According to DFT (r2SCAN), O12SbSe4V (P21/c, #14) has a width of the fully spin-polarized energy window below the VBM of 2.30 eV and a spin splitting between the conduction band edges of 0.27 eV. At the DFT (r2SCAN) level, Mg2Pd3Sn2 (R3m) shows a ρλ product along the least favorable axis of 14.6 ×10⁻¹⁶ Ω m². At the r2SCAN+rVV10 level, MgSnTe2 (R-3m) shows a cell volume per atom of 29.2 Å³/atom. At the r2SCAN+rVV10 level, AcBr6CsTl2 (R3, #146) shows a CBM effective mass of 1.40 mₑ. According to DFT (r2SCAN), IrMgRhSi (F-43m, #216) has a per-atom electron population of the occupied Rh(4d) states of 8.6, a centre of gravity of the occupied Rh 4d states with respect to the Fermi energy of -3.66 eV, a per-atom electron population of the occupied Ir(5d) states of 8.4, a centre of gravity of the occupied Ir 5d states with respect to the Fermi energy of -3.86 eV, a per-atom electron population of the occupied Si(3p) states of 3.0 and a centre of gravity of the occupied Si 3p states with respect to the Fermi energy of -5.58 eV. At the DFT (r2SCAN) level, CrPaS4 (C2/c, #15) shows an average partial charge on chromium by Bader partitioning of 1.41 e, an average partial charge on protactinium by Bader partitioning of 2.34 e and an average partial charge on sulfur by Bader partitioning of -0.94 e. According to DFT (r2SCAN), CuFeRh (P4/nmm, #129) has a formation energy from the elements of -0.08 eV per atom. According to DFT (r2SCAN), Au3GaIn4Sr2 (P-4m2, #115) has a formation energy from the elements of -0.58 eV per atom. At the DFT (r2SCAN) level, Ir2RuY3 (P-3m1, #164) shows an elastic stiffness C11 of 212 GPa, an elastic stiffness C12 of 94.3 GPa, an elastic stiffness C13 of 96.2 GPa, an elastic stiffness C33 of 211 GPa, an elastic stiffness C44 of 59.8 GPa and an elastic stiffness C14 of -2.3 GPa. According to r2SCAN+rVV10, Br6K2LiRh (P-3m1, #164) has a calculated band gap of 1.66 eV. At the DFT (r2SCAN) level, Ge6Mn7Y4 (Im-3m, #229) shows a formation energy from the elements of -0.48 eV per atom. At the DFT (r2SCAN) level, FeMo2Ni3 (P63/mmc, #194) shows an intraband plasma frequency of 3.25 eV, an rms electron group velocity at EF of 2.90 ×10⁵ m/s, a figure of merit ρ0λ of 14.6 ×10⁻¹⁶ Ω m², a plasma frequency along the direction where it is lowest of 2.53 eV, a largest principal value of ωp of 3.56 eV and a resistivity × MFP along the best axis of 12.4 ×10⁻¹⁶ Ω m². At the r2SCAN+rVV10 level, ZnSb2 (P43212) shows an electron effective mass in the ab plane of 0.34 mₑ and an electron effective mass me* along the c direction of 2.3 mₑ. According to r2SCAN+rVV10 shifted to the HSE06 gap, Sr3BiAs (Pmmn) has a long-wavelength index of refraction of 2.98, an optical dielectric constant of 8.87, an optical constant n at 589 nm of 3.83, a long-wavelength Δn of 0.115, a birefringence at 589 nm of 0.677 and a photon energy at which the direct absorption coefficient reaches 1 μm⁻¹ of 1.36 eV. According to DFT (r2SCAN), Cu2Ga4Ti3 (C2/m, #12) has a formation energy from the elements of -0.41 eV per atom. At the DFT (r2SCAN) level, SbTaV2 (Ama2, #40) shows an intraband plasma frequency of 1.75 eV, an rms electron group velocity at EF of 2.20 ×10⁵ m/s, a figure of merit ρ0λ of 37.9 ×10⁻¹⁶ Ω m², a plasma frequency along the direction where it is lowest of 1.69 eV, a largest principal value of ωp of 1.83 eV and a resistivity × MFP along the best axis of 35.2 ×10⁻¹⁶ Ω m². At the r2SCAN+U level, Mn5O8 (R-3m) shows a NV (300 K) of 7.3e+19 cm^-3, a valence-band separation Ev1 − Ev2 within the VBM spin channel of 0.53 eV and a splitting between the highest spin-up and highest spin-down valence states of 0.80 eV. As measured, GdO12P4Rb (P21/c) has a volume of 13.69 Å³/atom (298 K, diffraction). According to DFT (r2SCAN), GdO12P4Rb (P21/c, #14) has a cell volume per atom of 13.6 Å³/atom. At the DFT (r2SCAN) level, AuMn3Pd2 (P4/mmm, #123) shows a formation energy from the elements of -0.46 eV per atom. According to DFT (r2SCAN), YSc2Rh (Pnma) has an yttrium 4d density of states at the Fermi energy per eV per yttrium atom of 0.96, a scandium 3d density of states at the Fermi energy per eV per scandium atom of 0.96 and a rhodium 4d density of states at the Fermi energy per eV per rhodium atom of 0.21. At the DFT (r2SCAN) level, Fe2GaMn (I4/mmm, #139) shows a volume scaling exponent of the magnetic moment of 0.95 and a hydrostatic bulk modulus of 114 GPa. At the DFT (r2SCAN) level, CuLa2Zn (P4/mmm, #123) shows an unscreened Drude plasma energy of 4.39 eV, a smallest principal value of unscreened ħω_p of 4.32 eV, a lowest volume plasmon energy Ep of 11.59 eV, a −Re(ε)/Im(ε) at a wavelength of 633 nm of 0.22, a solar absorptance of an opaque sample of 39 % and a luminous transmittance of a 10 nm thick film of 26 %. At the DFT (r2SCAN) level, LiO6Pb2Pd (P21/c, #14) shows a cell volume per atom of 11.9 Å³/atom. At the DFT (r2SCAN) level, CoFeMn14 (P4/mmm, #123) shows a formation energy from the elements of 0.02 eV per atom.